| crystal | symmetry | case | functional | bulk modulus B [GPa] | measured |
|---|---|---|---|---|---|
| Ga2AlP2N | Cm | - | DFT (PBEsol) | 105 | - |
| Ca3GeP | Pm-3m, no. 221 | - | PET-OMat-S (machine-learned potential) | 36 | - |
| Pb2SnLa | P4/mmm, no. 123 | - | DFT (PBEsol) | 57 | - |
| ordered RbI0.25Cl0.75 | Pm-3m, no. 221 | - | DFT (PBEsol) | 14 | - |
| Ti3Ta3Al2 | R32 | - | DFT (r2SCAN) | 147 | - |
| cubic TaKO3 | - | - | r2SCAN+rVV10 | 215 | bulk modulus 235 GPa (cubic perovskite, adiabatic) |
| ordered Ga0.5Al0.5P | P-4m2, no. 115 | - | DFT (PBEsol) | 86 | - |
| rock-salt SnTe | Fm-3m, no. 225 | - | DFT (PBEsol) | 48 | bulk modulus 45.7 GPa (cubic, single crystal, 80 K, from single-crystal elastic constants) |
| NbIr3 | Pm-3m | - | DFT (PBE) | 316 | - |
| beta-Mg3As2 | P-3m1, no. 164 | - | PET-OMAD-S (machine-learned potential) | 54 | - |
| rock-salt LiBr | - | at 10 gigapascals | DFT (PBE) | 65 | LiBr (Fm-3m) at ambient pressure: bulk modulus 23.8 GPa |
| 3C-SiC | - | ε_biax = -3.6% in the (001) plane | DFT (PBEsol) | 266 | unstrained SiC (β (cubic), F-43m): bulk modulus 224 GPa |
| rock-salt RbBr | Fm-3m, no. 225 | at 3 gigapascals | DFT (PBE) | 26 | RbBr (rocksalt, Fm-3m) at ambient pressure: bulk modulus 13 GPa (293 K) |
| AuRu | P-6m2, no. 187 | - | PET-MAD-S 1.6 (machine-learned potential) | 209 | - |
| wurtzite AlN | P63mc | - | DFT (PBEsol) | 202 | bulk modulus 210.1 GPa (wurtzite, Brillouin scattering) |
| InNaO2 | R-3m, no. 166 | - | DFT (PBEsol) | 100 | - |
| Al2RuNi | P4/mmm, no. 123 | - | DFT (PBEsol) | 192 | - |
| NbHfSi | P3m1, no. 156 | - | DFT (r2SCAN) | 130 | - |
| half-Heusler RuNbSb | - | - | PET-OMAD-S (machine-learned potential) | 167 | - |
| AgPdSn2 | P-3m1 | - | DFT (PBEsol) | 93 | - |
| rock-salt KF | - | at 10 gigapascals | DFT (PBEsol) | 80 | KF (Fm-3m) at ambient pressure: bulk modulus 30.5 GPa |
| Mg2BaP2 | P-3m1, no. 164 | - | PET-OMAD-S (machine-learned potential) | 54 | - |
| HgZnS2 | R3m | - | DFT (PBEsol) | 67 | - |
| cubic BAs | - | ε_biax = +3% in the (001) plane | DFT (PBEsol) | 117 | unstrained BAs (zinc blende, F-43m): bulk modulus 148 GPa |
| AlCu2Co | P4/mmm, no. 123 | - | PET-OMAD-S (machine-learned potential) | 166 | - |
| L12 Pt3Pd | - | - | DFT (PBEsol) | 270 | - |
| Cu | - | - | DFT (PBEsol) | 165 | bulk modulus 133 GPa (typical textbook value) |
| Al5Co | P2/m, no. 10 | - | DFT (r2SCAN) | 119 | - |
| half-Heusler MgPtSb | F-43m | - | PET-OMAD-S (machine-learned potential) | 95 | - |
| NbTiC | R3m, no. 160 | - | DFT (PBEsol) | 184 | - |
| B2 NiBe | - | - | DFT (PBEsol) | 197 | - |
| InAl2BN4 | P-42m | +1% uniaxial strain along [001] | DFT (PBEsol) | 207 | - |